First-principles data

With PBE+D3(BJ), we obtain for trigonal S1 Se1 Zr1 in No. 164 a cell volume per atom of 23.0 Å^3/atom.
With GGA-PBE, we obtain for rhombohedral Si4 Sn1 in No. 160 (+1.2% (0001) biaxial strain) a calculated min. direct gap of 0.200 eV.
Calculations on tetragonal Hg1 N2 Ti2 in No. 99 (under 10 GPa pressure) with GGA-PBEsol yield a mean density of states in a window of roughly ±0.2 eV centred on E_F of 0.410 states/eV per atom.
With GGA-PBEsol, we obtain for tetragonal Ca1 Cu1 Se2 in No. 123 a bulk modulus B of 58 GPa.
With MACE-MPA-0 (machine-learned potential), we obtain for tetragonal Cl1 Cs1 I1 Rb1 in No. 99 a bulk modulus B of 7 GPa.
With GGA-PBE, we obtain for hexagonal Hf1 Mn1 in No. 187 a magnetic moment of 0.00 μB/atom.
Calculations on rhombohedral Cd1 Cs2 O6 S1 Se1 in No. 160 (under 1.5 GPa pressure) with LDA (remark: doubtful) yield a direction-averaged hole mass m_h (harmonic mean) of 2.994 m_0.
With GW (G0W0@PBE), we obtain for orthorhombic bismuth orthotantalate in No. 65 (relaxed from Cmmm) a calculated min. direct gap of 2.762 eV. In the lab, BiTaO4 (P-1) shows a band gap of 2.77 eV (powder, UV-visible diffuse reflectance).